Computed values

| formula | symmetry | case | theory | cell volume per atom [Å^3/atom] | observed |
|---|---|---|---|---|---|
| stannite Cu2HgSnSe4 | #121 | under uniaxial strain of +3% in the [001] direction | GGA-PBEsol | 24.3 | unstrained Cu2HgSnSe4 (I-42m): volume 24.25 Å³/atom (diffraction) |
| WPtS4 | P2/m | - | r2SCAN+rVV10 | 19.1 | - |
| ordered CdSe0.25Te0.75 | #156 | (0001) in-plane biaxial strain of +1% | GGA-PBEsol | 33.1 | - |
| ordered In0.5Al0.5Sb | #160 | - | SevenNet-0+D3(BJ) (machine-learned potential) | 32.0 | - |
| Gd2AgGe3 | Fmmm | - | PBE+U | 22.0 | - |
| fluorite-type CoSi2 | #225 | under uniaxial strain of -3% in the [110] direction | GFN1-xTB (tight binding) | 13.6 | unstrained CoSi2 (Fm-3m): volume 12.87 Å³/atom (diffraction) |
| SbNbC2 | #186 | - | PET-OMat-S (machine-learned potential) | 19.9 | - |
| ordered Si0.5Sn0.5 | #225 | - | r²SCAN | 22.2 | - |